DFT results

| crystal | symmetry | experiment | functional | remark | result |
|---|---|---|---|---|---|
| KSb5S8 | Pc | - | SCAN | - | V/N 26.5 Å³ per atom |
| Mn2O3 | Pbca | a = 9.405, b = 9.423, c = 9.416 Å (diffraction, on the paper's own axes) | r²SCAN+U | - | lattice constant a 9.476 Å; unit cell dimension b 9.482 Å; c-axis lattice parameter 9.443 Å |
| inverse spinel copper(II) ferrite | Imma, #74 | - | revPBE+D3 | D3 may have made this false | lattice constant a 5.748 Å; unit cell dimension b 5.776 Å; c-axis lattice parameter 8.836 Å |
| Zr$_2$Ag | I4/mmm, #139 | - | r2SCAN | - | cohesion energy 4.85 eV/atom |